Calculated properties

HSE06+D3 predicts that neighborite (sodium magnesium fluoride) has a rigidity modulus μ of the isotropic aggregate of 47.9 GPa, an orientation-averaged Young's modulus of 120 GPa, an orientation-averaged Poisson's ratio of 0.251, an elastic stiffness c11 of 153 GPa, an elastic stiffness c12 of 45.2 GPa and an elastic stiffness c13 of 57.2 GPa. Measurements on it find a shear modulus of 46.7 GPa (single crystal, Brillouin spectroscopy). vdW-DF-cx predicts that body-centered cubic niobium has a compressional wave velocity vp of 5.00 km s⁻¹, a shear-wave speed of 1.75 km s⁻¹ and a θ_Debye of 219 K. Measurements on it find a longitudinal speed of sound of 4.92 km/s (polycrystal, 293 K), a transverse speed of sound of 2100 m/s (bcc) and a Debye temperature of 276 K (calorimetric, limit T to 0 K). SCAN predicts that α-tungsten monoboride has an E_f of -0.3 eV per atom. Experiment gives it a formation enthalpy of -71.1 kJ/mol, or -0.368 eV/atom (tetragonal, 298 K). AFQMC gives cubic aluminum antimonide (on the r2SCAN+rVV10 structure) (remark: in a supercell of 8 atoms, carried to the infinite crystal by the RPA) a volume per atom of 29 Å³ per atom. Measurements on it find a volume of 28.86 Å³/atom (diffraction). r2SCAN+rVV10 predicts that monoclinic Fe4Al13 (remark: in its own antiferromagnetic order) has a magnetic moment per atom of 0.0 μB/atom. GGA-PBEsol predicts that β-NaFeO2-type zinc germanium nitride has an E_f of -0.3 eV per atom. RPBE gives cobalt monoboride in Pnma, orthorhombic a magnetic moment per atom of 0.0 μB/atom. r²SCAN predicts that helvine (Be3Mn4Si3O12S) has a rigidity modulus μ of the isotropic aggregate of 46.3 GPa, an orientation-averaged Young's modulus of 123 GPa, an orientation-averaged Poisson's ratio of 0.329, an elastic stiffness c11 of 169 GPa, an elastic stiffness c12 of 95.7 GPa and an elastic stiffness c13 of 95.7 GPa. PET-OMATPES (a learned potential that was trained on r2SCAN), at its own relaxed structure and not DFT's predicts that ZrIrSn in P-62c, hexagonal has an E_f of -0.8 eV per atom. revTPSS predicts that B1 yttrium nitride has a calculated E_gap of 0.1 eV. When it is measured, the band gap is 1.5 eV. PBE0 gives delafossite palladium cobaltate in R-3m, rhombohedral a length of lattice vector a of 2.829 angstrom and a length of lattice vector c of 17.608 angstrom. In experiments on it, a = 2.831, c = 17.746 Å (delafossite 3R, hexagonal setting, powder X-ray diffraction). revPBE+D3 predicts that InSb2Se4Br in C2/m, monoclinic has an E_f of -0.4 eV per atom. vdW-DF2 gives zincblende boron phosphide a rigidity modulus μ of the isotropic aggregate of 158 GPa, an orientation-averaged Young's modulus of 349 GPa, an orientation-averaged Poisson's ratio of 0.105, an elastic stiffness c11 of 326 GPa, an elastic stiffness c12 of 57.8 GPa and an elastic stiffness c13 of 57.8 GPa. Experiment gives it a shear modulus of 157 GPa (polycrystal, derived from nanoindentation modulus and X-ray bulk modulus), a Young's modulus of 324 GPa, a Poisson's ratio of 0.19, a C11 of 315 GPa (293 K) and a C12 of 100 GPa (zincblende, 298 K, Brillouin scattering). AM05 gives rutile-type cobalt(II) fluoride a calculated E_gap of 0.0 eV. PBE0 predicts that Sr3Cr2O8 in R-3m, rhombohedral has a volume per atom of 14 Å³ per atom. Measurements on it find a volume of 13.89 Å³/atom (diffraction). r2SCANh predicts that half-Heusler TiCoSb in F-43m has a volume per atom of 16 Å³ per atom.